Calculated properties

Sr2HfRuO6 (I4/m) (-2% biaxial strain in the (100) plane) was studied in MACE-MPA-0 (machine-learned potential), where its strain energy equals 9.023 meV atom⁻¹ and its avg. in-plane stress (+ = tension) equals -5.556 GPa.
MoSTe (R3m) was studied in r2SCAN+rVV10, where its theoretical band-gap energy equals 0.42 eV.
Pb2ZrTiO6 (P4/mmm) (at 12 GPa) was studied in GGA-PBE, where its lattice parameter a equals 4.012 angstrom, its c-axis lattice parameter equals 7.946 angstrom, its ρ<sub>calc</sub> equals 8.431 g/cc, its average nearest-neighbor distance ⟨d<sub>NN</sub>⟩ equals 2.122 angstrom, its shortest Pb–neighbor distance in the first coordination shell equals 2.756 angstrom and its longest Pb–neighbour distance in the first coordination sphere equals 2.893 angstrom.
Within rSCAN, CSiO<sub>4</sub> (F-43m) (remark: doubtful) is found to have a directional harmonic mean hole mass ⟨1/m<sub>h</sub>*⟩⁻¹ of 1.443 m_e.
Within LDA, an ultrathin sheet of InGaSe<sub>3</sub> is found to have a work function Φ of 6.05 eV.
Within non-SCC DFTB (tight binding), quartz (silicon dioxide) (P3<sub>1</sub>21) (+2% uniaxial strain parallel to [0001]) is found to have a mean atomic volume of 12.5 Å³/atom. Measurements on unstrained SiO2 (P3121) find a volume of 12.58 Å³/atom (diffraction).
ScCuCs<sub>2</sub>Cl<sub>6</sub> (P-3m1) (-1.5% (11-20) biaxial strain) was studied in GGA-PBEsol, where its strain energy equals 2.061 meV atom⁻¹ and its avg. in-plane stress (+ = tension) equals -0.665 GPa.
Within LDA, wurtzite beryllium telluride (P6<sub>3</sub>mc) (remark: without LO-TO splitting) is found to have a highest phonon wavenumber at q = 0 (without LO–TO splitting) of 518 1/cm. In the lab, BeTe (F-43m) shows a highest zone-centre phonon of 461 cm⁻¹ (film, Raman scattering).
Ti<sub>2</sub>NiCoPd<sub>2</sub>Si<sub>2</sub> (Pm) was studied in GGA-PBE, where its enthalpy of formation equals -0.41 eV per atom.
Within GGA-PBEsol, Mn3Fe4Co (C2/m) is found to have an enthalpy of formation of 0.07 eV per atom.
MnMo (Pm-3m) was studied in MACE-MPA-0 (machine-learned potential), where its mean atomic volume equals 13.2 Å³/atom.
HfVO4 (P-4m2) was studied in LDA, where its enthalpy of formation equals -3.07 eV per atom.